Simulation summary

Ba2Hf3O12Sr2Zr (P-1) by MACE-MPA-0+D3(BJ) (machine-learned potential) -> formation energy -3.6 eV per atom
3C-SiC (F-43m), P substituting for Si, 1 in 16 by PBE -> computed widest gap near the Fermi level 1.374 eV, computed gap between filled and empty levels 0.000 eV [expt.: undoped SiC (3C, F-43m): band gap = 2.23 eV (298 K, indirect)]
AlAs3In4P2 (11-20) (R3m), 4.2 Å thick film by PBE -> electron affinity 3.6 eV
SrAg2Sn2 (I4/mmm) by SevenNet-0 (machine-learned potential) (remark: doubtful: it relaxed to a cell whose proportions differ from the given one's by over 8%) -> formation energy -0.4 eV per atom
Mg4ZnO5 (R-3m), Cl substituting for O (site 3 of 3), 1 in 20 by PBEsol (remark: doubtful: it includes the strain energy of another functional's geometry) -> substitution energy 5.6 eV
BiS2SbTe (P2/m) by PET-MAD-S 1.6+D3(BJ) (machine-learned potential) -> shear modulus (Hill average) 18.31 GPa, Young's modulus (Hill average) 47.11 GPa, highest zone-centre vibration of the computed cell 261.5 cm⁻¹, Poisson's ratio (Hill average) 0.286
Si3Ti2Zr3 (P63/mcm), Ag_Ti defect, 1 in every 8 substituted by r²SCAN -> substitution energy 2.3 eV
AlGa2N6Sc3 (Cm) by PBEsol0 -> computed widest gap near the Fermi level 3.993 eV, computed gap between filled and empty levels 3.993 eV
molybdenum monoarsenide (MoAs) (I41md), (110) face, 4.7 Å thick film by PBEsol -> density of states within about 0.2 eV of the Fermi level 0.789 states/eV per atom
α-trisilicon tetranitride (P31c), Ga_Si defect (site 2 of 2), 1 in every 12 substituted by PBEsol -> computed widest gap near the Fermi level 4.473 eV, computed gap between filled and empty levels 0.000 eV [expt.: undoped Si3N4 (P31c): optical gap = 5.6 eV (powder, diffuse reflectance edge)]
Ge4Se3Te (Cmc21), two-dimensional structure, 1-layer-thick film by HSE06@PBE -> computed smallest direct gap 1.316 eV
YGa2N3 (P3m1), Al substituting for Ga (site 2 of 2), 1 in 8 by PBE -> substitution energy -1.6 eV
O4SiSn (Pmmm) by rigid-ion Morse (force field) -> highest zone-centre vibration of the computed cell 988.7 cm⁻¹
2H-tantalum disulphide, Se_S defect, 1 in every 16 substituted by rev-vdW-DF2 (remark: doubtful) -> density of states within about 0.4 eV of the Fermi level 0.604 states/eV per atom
HfO8Ti2Zr (P2) by PET-MAD-S 1.6 (machine-learned potential) -> volume 13 Å³ per atom
Ni2RuSi6 (110) (Immm), 12.7 Å thick film by RPBE -> work function 4.8 eV